Computed values

TiSiC$_2$ (space group P3m1) | SevenNet-0 (machine-learned potential) | ΔE$_f$: -0.25 eV per atom
ordered Cd$_{0.5}$Zn$_{0.5}$S$_{0.5}$Se$_{0.5}$ (space group R3m) | DFT (PBE) | lowest Γ-point phonon frequency excluding acoustic modes (imaginary reported as negative): 48.63 cm^-1
ZrMoIr$_2$Si$_2$ (space group Pmc2$_1$) | DFT (PBEsol) | average volume per atom: 14.8 A^3/atom
NbVN$_2$ (space group Pmm2), +1.6% (001) biaxial strain | DFT (r2SCAN) | density of states within about 0.2 eV of the Fermi energy: 0.098 states/eV per atom | strain energy E$_s$: 11.45 meV/atom | half-trace of the in-plane stress tensor (compression negative): 11.47 GPa
BaSrBi (space group I4/mmm), ε$_{biax}$ = +2% in the (001) plane, all other strains zero | DFT (PBEsol) | strain energy E$_s$: 3.862 meV/atom | half-trace of the in-plane stress tensor (compression negative): 0.740 GPa
indium arsenide (space group Pa-3) | revPBE | theoretical VBM–CBM gap: 0.00 eV [measured: InAs (phase not stated): band gap = 0.36 eV (typical value)]
ScSbO4 (space group Cmmm) | mBJ (remark: doubtful: the differences between the cells may be largely numerical noise or rounding) | electron effective mass m*: 0.43 m₀
scandium oxide (space group R-3c), under uniaxial strain of -1% in the [1-100] direction | DFT (PBEsol) | lowest Γ-point phonon frequency excluding acoustic modes (imaginary reported as negative): 204.4 cm^-1
Sr2Ti2Bi2OF2 (space group I4/mmm) | DFT (PBEsol) | ΔE$_f$: -2.21 eV per atom
perovskite rubidium manganese fluoride | DFT (PBEsol) | average volume per atom: 14.9 A^3/atom
FeNi7 (space group C2/m) | DFT (PBE) | net magnetization: 0.89 Bohr magnetons per atom
BiVTe$_4$ (space group P-6m2) | r2SCAN+rVV10 | density of states within about 0.2 eV of the Fermi energy: 0.470 states/eV per atom | spin polarization around the Fermi energy: 20.06 % | highest spin moment of any atom: 1.317 μB
cubic perovskite BiAlO$_3$ (space group Pm-3m), at 4 GPa | HSE06@PBE | theoretical VBM–CBM gap: 3.05 eV
LaRu$_3$GeSi (space group P6/mmm) | DFT (r2SCAN) (remark: doubtful: it includes the strain energy of another functional's geometry) | energy relative to the ordered P-6c2 structure: -8.727 meV/atom
tetragonal palladium oxide | DFT (PBE) | polycrystalline shear modulus in the Voigt-Reuss-Hill approximation: 35.17 GPa | polycrystalline Young's modulus (Hill): 98.23 GPa | second-order elastic constant C$_{11}$: 208.0 GPa | second-order elastic constant C$_{12}$: 91.55 GPa | second-order elastic constant C$_{13}$: 145.3 GPa | second-order elastic constant C$_{33}$: 316.7 GPa
cesium germanium chloride (space group R3m) | DFT (PBEsol) (remark: without LO-TO splitting) | highest phonon wavenumber at q = 0 (without LO–TO splitting): 171 cm^-1 [measured: highest zone-centre phonon = 237 cm⁻¹ (powder, unpolarised Raman)]
wurtzite copper(I) chloride (space group P6$_3$mc) | GFN1-xTB (tight binding) | polycrystalline shear modulus in the Voigt-Reuss-Hill approximation: 12.29 GPa | polycrystalline Young's modulus (Hill): 34.50 GPa | second-order elastic constant C$_{11}$: 75.17 GPa | second-order elastic constant C$_{12}$: 51.55 GPa | second-order elastic constant C$_{13}$: 48.34 GPa [measured: CuCl (F-43m): shear modulus = 8.9 GPa, Young's modulus = 24.8 GPa]
BeY3PS4 (space group P-43m) | hybrid DFT (HSE06) | theoretical VBM–CBM gap: 2.50 eV
TaNb5As2P4 (space group Imm2), -0.5% uniaxial strain along [001] | SevenNet-0 (machine-learned potential) | strain energy E$_s$: 0.175 meV/atom | σ$_{uniaxial}$ (tensile > 0): -0.683 GPa
MgZn$_2$O$_3$ (space group P3m1) | HSE06@PBE | theoretical direct band gap: 2.970 eV [measured: MgZn2O3 (alloy, P63mc): band gap = 3.99 eV (film, optical transmission)]
MgCd2ZnTe4 (space group Cm), +2% biaxial strain in the (001) plane | PBEsol+D3(BJ) | theoretical VBM–CBM gap: 0.75 eV
ordered Ta$_{0.25}$Nb$_{0.75}$C (space group C2/m) | DFT (PBE) | average volume per atom: 11.3 A^3/atom
ordered ZrSe$_{1.5}$Te$_{0.5}$ (space group P3m1), at the lattice parameters of W$_2$Se$_3$Te | DFT (r2SCAN) | density of states within about 0.2 eV of the Fermi energy: 0.605 states/eV per atom
ordered Ge$_{0.25}$Si$_{0.75}$ (space group P3m1), +1.2% (0001) biaxial strain | DFT (PBE) (remark: doubtful: the gap is so narrow that the bands may be inverted) | directionally averaged hole effective mass (harmonic mean): 0.169 m₀